Computed values

Ba2LaTaO6 in No. 148, neutral lanthanum antisite on the barium site (La_Ba), cell size N_atoms = 30 by HSE06 (remark: doubtful) -> net spin moment of the cell 1 μB
NbMoSn2S8 in Pmm2, Sb substituting for Sn (site 2 of 2), 1 in 4 by r2SCAN+rVV10 -> density of states within about 0.4 eV of the Fermi level 0.328 states/eV per atom
TaVMoC2 in No. 160, (11-20) facet, slab thickness = 9.1 Å by PBEsol -> surface energy 3.38 J/m2
Y6GaAs2 in P-62m by PBEsol -> lowest optical phonon at the zone centre (negative if imaginary) 18.90 cm⁻¹
PtPd3 in No. 139 by PBEsol -> density of states within about 0.2 eV of the Fermi level 2.027 states/eV per atom, mean Fermi velocity 2.698 10⁵ m/s
Pt4Cu5 in No. 139, (100) facet, slab thickness = 15.8 Å by r2SCAN -> surface energy 2.02 J/m2
Ti5MnPt6 in No. 71 by PBEsol -> lowest optical phonon at the zone centre (negative if imaginary) 76.70 cm⁻¹
Ca2PbI6 in No. 162, two-dimensional (2D) nanosheet, 1-layer by r2SCAN+D3(BJ) -> hole mass (harmonic mean over directions) 1.519 m_e
Ba3Au2In7 in No. 12, neutral barium monovacancy (V_Ba) (20-fold site), cell size N_atoms = 36 by HSE12s -> density of states within about 0.4 eV of the Fermi level 0.422 states/eV per atom
YbHg in Pm-3m by PBEsol -> volume 24.6 Å³/atom; vs lab value: volume 25.97 Å³/atom (diffraction)
Ca2PtPd in Fm-3m, (110) surface, 7.3 Å film by BEEF-vdW -> work function 3.54 eV
zircon-type BiVO4, indium incorporated on the bismuth sublattice (In_Bi), 1 of 8 replaced by PBEsol -> substitution energy 0.17 eV
ordered In1.5Ga1.5N2As in No. 8, neutral indium antisite on the gallium site (In_Ga) (next to 4 N), cell size N_atoms = 36 by rev-vdW-DF2 -> density of states within about 0.4 eV of the Fermi level 0.082 states/eV per atom
ordered BaLaSb0.5As0.5 in No. 63 by WC (remark: doubtful: it includes the strain energy of another functional's geometry) -> energy of mixing from BaLaSb and BaLaAs in the I4/mmm structure 15.20 meV/atom
NiCr2TiO6 in R3, Bi substituting for Ti, 1 in 4 by HSE06 -> calculated gap between filled and empty levels 1.547 eV, net spin moment of the cell 15 μB, largest spin moment on one atom 2.615 μB
WOs2Ga in P4/mmm by PBEsol -> lattice constant a 2.968 Å, lattice constant c 6.452 Å, density 18.53 g/cm³, mean distance to the nearest neighbour 2.624 Å, mean distance from Ga to its 8 nearest neighbours 2.602 Å